Simulation summary

compound & symmetry & functional & remark & magnetization M [μ_B/atom] & experiment \\
\hline
BaCaPb & P-62m & r²SCAN & - & 0.0 & - \\
rhombohedral silver cyanide & R3m & r²SCAN & - & 0.0 & - \\
rhombohedral Rb3Cl2 & R-3m & optB86b-vdW & - & 0.0 & - \\
orthorhombic EuPdSn2 & Cmcm & r²SCAN & - & 1.8 & - \\
HfNbGaC & P3m1 & r²SCAN & - & 0.0 & - \\
monoclinic PbGeTeS & P21/m & PBE & - & 0.0 & - \\
tetragonal CuAlSi2P4 & I-42m & r2SCAN+rVV10 & - & 0.0 & - \\
AgCuCl2 & P3m1 & r2SCAN+rVV10 & - & 0.0 & - \\
RbBaAuO2 & Cmmm & r²SCAN & - & 0.0 & - \\
rhombohedral Os3RhSi4 & R3 & r²SCAN & the magnetic order is undecided & 0.1 & - \\
rhombohedral manganese sulfide & R-3m & r2SCAN+rVV10 & - & 0.0 & - \\
K2Tl8Se5 & P1 & r2SCAN+rVV10 & - & 0.0 & - \\
tetragonal CsRb2P7 & P41 & HSE06 & - & 0.0 & - \\
TaW2Ni & P4/nmm & PBE & - & 0.0 & - \\
cubic Ni3B4As4 & P-43m & PBE & - & 0.0 & - \\
hexagonal Mo2Si2N5 & P63/mmc & r²SCAN & - & 0.0 & - \\
Fe2NiN & C2221 & r²SCAN & - & 0.0 & - \\
monoclinic BNI & P21/c & rev-vdW-DF2 & - & 0.0 & - \\
trigonal cesium hexafluorohafnate & P-3m1 & r2SCAN0 & - & 0.0 & - \\
cubic LiYPt2 & Fm-3m & r²SCAN & - & 0.0 & - \\
Li2AgAs & P63/mmc & r²SCAN & - & 0.0 & - \\
double perovskite bismuth nickel manganese oxide & P21/c & r2SCAN+U & - & 0.5 & Bi2NiMnO6 (monoclinic rock-salt ordered double perovskite, C2): saturation moment per atom = 0.41 μB (ceramic, 5 K, SQUID magnetometry) \\
rhombohedral Pd2PtAg & R-3m & r²SCAN & - & 0.2 & - \\
Li2MnF6 & P6222 & r²SCAN & the magnetic order is undecided & 0.3 & - \\